Eu3Ni6Ga2 [Im-3m, #229] was studied in PBE+U, where its maximum spin magnetic moment on a single atom equals 6.740 μB.

In3GaN3As [Pm] (-3.6% uniaxial strain along [100]) was studied in r2SCAN+D3(BJ), where its near-Fermi-level density of states (DOS, window half-width ≈ 0.2 eV) equals 0.089 states/eV per atom.

Li3Al2GaO6 [C2/m, #12] was studied in LDA+U, where its theoretical E_g equals 5.19 eV.

Within PBE0@PBE, ZnP4 [P41212, #92] is found to have a theoretical E_g of 1.94 eV.

ordered Cd0.5Zn0.5Se [R3m, #160] (under biaxial strain of +4.5% in the (0001) plane, other dimensions fixed) was studied in SevenNet-l3i5 (machine-learned potential), where its lowest optical phonon frequency at Γ (imaginary shown as negative) equals 46.95 1/cm.

Within HSE06@PBE, LaYO3 [P3m1, #156] is found to have a theoretical E_g of 5.93 eV.

ordered InP0.8As0.2 [I-4, #82] was studied in GW (G0W0 from PBE), where its theoretical E_g (direct) equals 0.905 eV.

Within PBE, MnGeN2 [P3m1, #156] (-2% equibiaxial strain in (0001)) (remark: not the ground state) is found to have a Fermi-surface average of v_F of 2.635 10⁵ m/s and a direction-averaged in-plane stress σ_ip (positive for tension) of -5.338 GPa.

ScCu2AlO4 [P-3m1, #164] was studied in mBJ (remark: doubtful), where its hole conductivity effective mass (directional harmonic mean) equals 1.831 mₑ.

Within r2SCAN+rVV10, Tl2Te5 [I4/m] is found to have a K_0 of 21 GPa.

Within rVV10, GeSe [Pnma] (on the lattice of GeS) is found to have a theoretical E_g (direct) of 0.525 eV. Measurements on unstrained GeSe (Pnma) find a smallest direct gap of 1.15 eV (single crystal, room-temperature absorption).

wurtzite ZnS [P63mc, #186] (hexagonal wurtzite as starting point) was studied in PBEsol, where its cell volume per atom equals 19.1 A^3/atom. Measurements on it find a volume of 19.81 Å³/atom (diffraction).

Within PBE+D3(BJ), 2H-WSe2 [P63/mmc, #194] (-0.8% equibiaxial strain in (0001)) is found to have a theoretical E_g of 0.88 eV. As measured, unstrained WSe2 (layer-type, P63/mmc) has a band gap of 1.2 eV.

Within r²SCAN, Ti6CN5 [P2/m, #10] ([010] axis strained uniaxially by +3%) is found to have an energy difference ΔE with respect to the unstrained lattice of 11.88 meV per atom and a uniaxial stress (tension positive) of 13.38 GPa.

Within MACE-MPA-0 (machine-learned potential), a sheet of H2FeO2 (-0.5% biaxial strain in its plane) is found to have an energy difference ΔE with respect to the unstrained lattice of 0.230 meV per atom and a mean in-plane 2D stress (positive = tensile) of -0.390 N/m.

rock-salt CdO was studied in PBEsol, where its lattice constant a equals 4.686 Å, its volumetric mass density equals 8.287 g/cc, its mean nearest-neighbor separation equals 2.343 Å, its shortest Cd–X distance (X in the first shell) equals 2.343 Å and its longest Cd bond length in the first coordination shell equals 2.343 Å. As measured, it has a = 4.695 Å (cubic) and a density of 8.15 g/cm³ (293 K, crystalline).